PBEsol gives an In-on-Mg substitution (site 1 of 2) in HP-clinoenstatite MgSiO₃ (substituted fraction x = 1/12) (remark: doubtful: the moment doesn't fit the electron count, so bands are partly filled on this k-mesh) a calculated max. energy gap near EF of 3.612 eV and a calculated energy gap between occupied and unoccupied states of 0.000 eV. As measured, undoped MgSiO3 (enstatite, Pbca) has a band gap of 8.8 eV (300 K, normal-incidence specular reflectance).

HISS predicts that Mg₂CdZnTe₄ (I4̄2m, No. 121) has a calculated max. energy gap near EF of 2.763 eV and a calculated energy gap between occupied and unoccupied states of 2.763 eV.

r²SCAN gives the neutral O vacancy (3-fold site) in NaC₂O₂ (P2₁/c, No. 14) (40-atom supercell) a calculated max. energy gap near EF of 2.457 eV and a calculated energy gap between occupied and unoccupied states of 2.457 eV.

HSE06 predicts that a Cd-on-Bi substitution (site 1 of 2) in Bi₃InTe₆ (Cmc2₁, No. 36) (substituted fraction x = 1/12) has a calculated max. energy gap near EF of 0.534 eV and a calculated energy gap between occupied and unoccupied states of 0.000 eV.

DD-RSH-CAM gives LuF3 (Pm-3m) a calculated max. energy gap near EF of 13.96 eV and a calculated energy gap between occupied and unoccupied states of 13.96 eV.

HISS gives a 2D sheet of NaAlP₂Se₆ a calculated max. energy gap near EF of 3.686 eV and a calculated energy gap between occupied and unoccupied states of 3.686 eV.

LDA gives a Ni-on-Mg substitution in CaIrO3-type MgGeO₃ (substituted fraction x = 1/6) a calculated max. energy gap near EF of 1.193 eV and a calculated energy gap between occupied and unoccupied states of 1.193 eV. Measurements on undoped MgGeO3 (Pbca) find an optical gap of 5.68 eV (polycrystal, 295 K, diffuse reflectance).

HSE06 predicts that In₂Al₅AsSb₆ (Imm2, No. 44) has a calculated max. energy gap near EF of 1.270 eV and a calculated energy gap between occupied and unoccupied states of 1.270 eV.

PBEsol gives S (P3₂, No. 145) a calculated max. energy gap near EF of 1.778 eV and a calculated energy gap between occupied and unoccupied states of 1.778 eV. Experimentally, S (Fddd) has a band gap of 2.65 eV (298 K).

DSH predicts that MgInBr₃ (Pnma, No. 62) has a calculated max. energy gap near EF of 3.359 eV and a calculated energy gap between occupied and unoccupied states of 3.359 eV.

PBE0 predicts that rhombohedral KNbO₃ has a calculated max. energy gap near EF of 4.564 eV and a calculated energy gap between occupied and unoccupied states of 4.564 eV.

DD-r²SCANH gives an As-on-S substitution in SrLa₂S₂F₄ (I4/mmm, No. 139) (substituted fraction x = 1/8) a calculated max. energy gap near EF of 2.062 eV, a calculated energy gap between occupied and unoccupied states of 2.062 eV, a net spin magnetic moment per cell of 1 μ_B and a maximum atom-resolved spin moment of 0.610 μ_B.

r²SCAN+D3(BJ) predicts that a Se-on-Si substitution in orthorhombic SiS₂ (substituted fraction x = 1/12) has a calculated max. energy gap near EF of 2.261 eV and a calculated energy gap between occupied and unoccupied states of 2.261 eV.

r²SCAN+rVV10 gives In₆ReO₁₂ (R3̄, No. 148) a calculated max. energy gap near EF of 2.029 eV and a calculated energy gap between occupied and unoccupied states of 0.204 eV.

HSE06 predicts that the neutral Bi vacancy in Cs₄Ag₂PBi (Amm2, No. 38) (32-atom supercell) has a calculated max. energy gap near EF of 1.104 eV and a calculated energy gap between occupied and unoccupied states of 0.000 eV.

r²SCAN gives MgPb₂Se₃ (P3̄m1, No. 164) a calculated max. energy gap near EF of 0.725 eV and a calculated energy gap between occupied and unoccupied states of 0.725 eV.

PBEsol gives a Be-on-B substitution in K₂LiBO₃ (C2, No. 5) (substituted fraction x = 1/4) a calculated max. energy gap near EF of 3.674 eV and a calculated energy gap between occupied and unoccupied states of 0.042 eV.

mTASK predicts that In₂Ga₂P₃As (P3m1, No. 156) has a calculated max. energy gap near EF of 1.220 eV and a calculated energy gap between occupied and unoccupied states of 1.220 eV.

M06-2X gives RbK₂TeH (P4/mmm, No. 123) a calculated max. energy gap near EF of 5.416 eV and a calculated energy gap between occupied and unoccupied states of 5.416 eV.

HSE06 predicts that Ga4AlP3As2 (Cm) has a calculated max. energy gap near EF of 2.118 eV and a calculated energy gap between occupied and unoccupied states of 2.118 eV.

HSE06 gives LiTaF₆ (R3̄, No. 148) a calculated max. energy gap near EF of 8.485 eV and a calculated energy gap between occupied and unoccupied states of 8.485 eV.

HSE06 gives Pb substituting for Sc in Y2Sc2GaN5 (R-3m) (1 in 6) a calculated max. energy gap near EF of 0.911 eV and a calculated energy gap between occupied and unoccupied states of 0.000 eV.

HSE06 predicts that a Cl-on-Se substitution (site 4 of 6) in CaAsSe₃ (P1, No. 1) (substituted fraction x = 1/18) (remark: doubtful: the cell, or its vacuum, may be too small for this result) has a calculated max. energy gap near EF of 0.724 eV.

mTASK gives the neutral Sb vacancy in K₂NaSbO₄ (I4̄, No. 82) (32-atom supercell) a calculated max. energy gap near EF of 1.802 eV and a calculated energy gap between occupied and unoccupied states of 0.944 eV.